Simulation summary

1. ScCl3 [#148]: HSEsol unit cell dimension a 6.367 Å, c lattice constant 18.973 Å [measured: a = 6.384, c = 17.78 Å (BiI3 type)]
2. SbSeI [#62]: r2SCAN0 (remark: the highest polar mode's) TO phonon frequency at Γ 237 1/cm
3. CoSn-type PbRh: hybrid DFT (HSE06) unit cell dimension a 5.673 Å, c lattice constant 4.436 Å [measured: a = 5.678, c = 4.428 Å (diffraction)]
4. Fe2SiO4 [#62]: LAK unit cell dimension a 10.576 Å, unit-cell edge length b 6.106 Å, c lattice constant 4.843 Å [measured: a = 10.488, b = 6.098, c = 4.822 Å (neutron powder diffraction, on the paper's own axes)]